DFT results

Crystal; Space group; System; Theory; Average volume per atom [Å³ per atom]; expt.
Zr6Cd2O; Fm-3m; -; r²SCAN; 20.0; -
rhombohedral Mg-Mn-Zn compound Mg2MnZn3; R-3m, rhombohedral; -; r²SCAN; 16.3; -
orthorhombic cesium platinum sulfide Cs2Pt3S4; Fmmm, orthorhombic; -; HSE; 28.0; volume = 26.22 Å³/atom (diffraction)
B2O3; Cc; -; r²SCAN; 11.7; B2O3 (P3121): volume = 9.05 Å³/atom (diffraction)
Ca3EuH8; Cmmm; -; r²SCAN; 13.7; -
tetragonal iron gold iodide FeAuI4; I-4, tetragonal; -; r²SCAN; 39.0; -
tetragonal strontium vanadium nitride SrVN2; P4/nmm, tetragonal; ISPIN = 1; r²SCAN; 13.7; -
hexagonal Gd2CSe; P63mc, hexagonal; -; GGA-PBE; 20.9; -
rhombohedral Fe-Co-Ni-Ga compound Fe2Co4NiGa3; R-3m, rhombohedral; -; GGA-PBEsol; 11.3; -
orthorhombic bismuth selenoiodide; Pnma, orthorhombic; -; r²SCAN+rVV10; 33.0; volume = 32.34 Å³/atom (293 K, diffraction)
beta-dicalcium silicate; -; -; r²SCAN; 12.3; volume = 12.32 Å³/atom (diffraction)
K2NaLaSb2; P-4m2; -; r²SCAN; 38.9; -
orthorhombic manganese chromium selenide Mn4CrSe5; C2221, orthorhombic; -; r²SCAN; 19.6; -
B3O4F; Pca21; -; r²SCAN; 8.2; -
Ba2SmIrO6; Fm-3m; -; GGA-PBE; 15.4; -
AgBiI4; P2/m; -; HSE06+D3; 35.4; -
orthorhombic CoMnO2(OH)2; Fdd2, orthorhombic; -; r²SCAN+U; 7.8; -
tetragonal barium mercury cadmium arsenide BaHgCdAs2; I-4m2, tetragonal; -; r²SCAN+rVV10; 26.0; -
tetragonal platinum gold oxide Pt5AuO8; P-4m2, tetragonal; -; r²SCAN; 12.7; -
rhombohedral Cs-Pr-Bi compound CsPrBi2; R-3m, rhombohedral; -; GGA-PBE; 44.5; -
rhombohedral iron(III) fluoride; R-3, rhombohedral; -; HSE; 16.2; FeF3 (R-3c): volume = 12.98 Å³/atom (diffraction)
molybdenum trioxide-II; P21/m, monoclinic; -; r²SCAN+U; 13.0; MoO3 (Pnma): volume = 12.69 Å³/atom (diffraction)
monoclinic Na-Ba-Nd-Zn compound NaBa7Nd4Zn24; Cm, monoclinic; -; r²SCAN; 24.7; -
orthorhombic potassium iron chloride KFeCl3; Pnma, orthorhombic; -; r²SCAN+U+rVV10; 23.2; volume = 23.70 Å³/atom (diffraction)
wurtzite-derived zinc antimony nitride; -; -; r²SCAN; 12.9; -
monoclinic copper mercury sulfide Cu2HgS2; P21/c, monoclinic; -; r²SCAN; 17.6; -
orthorhombic zinc manganese oxide ZnMnO2; Pmn21, orthorhombic; -; r²SCAN+U; 12.6; -
PtP; P63/mmc; -; GGA-PBE; 16.1; -
trigonal lanthanum aluminum germanide LaAl2Ge2; P-3m1, trigonal; -; GGA-PBEsol; 22.0; volume = 22.43 Å³/atom (diffraction)
tetragonal magnesium manganese telluride MgMnTe2; I-42d, tetragonal; -; GGA-PBE; 32.7; -
rhombohedral cesium thorium oxide Cs4Th3O8; R-3m, rhombohedral; -; GGA-PBE; 23.5; -
rhombohedral Th3GeO4; R-3m, rhombohedral; -; r²SCAN; 17.9; -